First-principles data

With WC, we obtain for Cu2InGaO4 (P-3m1) an elastic constant C33 of 392.1 GPa, an elastic constant C44 of 16.87 GPa, a Poisson's ratio (Hill average) of 0.378, a longitudinal speed of sound in a polycrystal of 5.597 km/s, a transverse speed of sound in a polycrystal of 2.482 km/s and an elastic Debye temperature of 359.6 K.
With r²SCAN+D4, we obtain for CsSe2O6 (Fd-3m) an elastic constant C33 of 259.0 GPa, an elastic constant C44 of 100.8 GPa, a Poisson's ratio (Hill average) of 0.214, a longitudinal speed of sound in a polycrystal of 6.934 km/s, a transverse speed of sound in a polycrystal of 4.182 km/s and an elastic Debye temperature of 585.7 K.
With GFN1-xTB (tight binding), we obtain for WS₂ (P6₃/mmc) an elastic constant C33 of 81.89 GPa, an elastic constant C44 of 12.41 GPa and a Poisson's ratio (Hill average) of 0.256.
Calculations on ScAlN2 (R-3m) with DFT (PBEsol) yield an elastic constant C33 of 510.7 GPa, an elastic constant C44 of 143.9 GPa, a Poisson's ratio (Hill average) of 0.220, a longitudinal speed of sound in a polycrystal of 10.25 km/s, a transverse speed of sound in a polycrystal of 6.137 km/s and an elastic Debye temperature of 946.0 K.
With DFT (PBEsol), we obtain for chalcopyrite MgSiP₂ an elastic constant C33 of 78.46 GPa, an elastic constant C44 of 50.04 GPa, a Poisson's ratio (Hill average) of 0.315, a longitudinal speed of sound in a polycrystal of 7.188 km/s, a transverse speed of sound in a polycrystal of 3.739 km/s and an elastic Debye temperature of 453.6 K.
Calculations on AlGaN₂ (P3m1) with DFT (PBE) yield an elastic constant C33 of 360.4 GPa, an elastic constant C44 of 97.59 GPa, a Poisson's ratio (Hill average) of 0.243, a Vickers hardness (empirical estimate) of 16.86 GPa, a longitudinal speed of sound in a polycrystal of 8.464 km/s and a transverse speed of sound in a polycrystal of 4.930 km/s.
Calculations on BN (P-6m2) with vdW-DF-C09 yield an elastic constant C33 of 68.41 GPa and an elastic constant C44 of 11.94 GPa.
With PBE+D3, we obtain for wurtzite ZnS (P6₃mc) an elastic constant C33 of 151.4 GPa and an elastic constant C44 of 28.62 GPa. In the lab, it shows a C33 of 138 GPa (single crystal, ultrasonic) and a C44 of 28.6 GPa.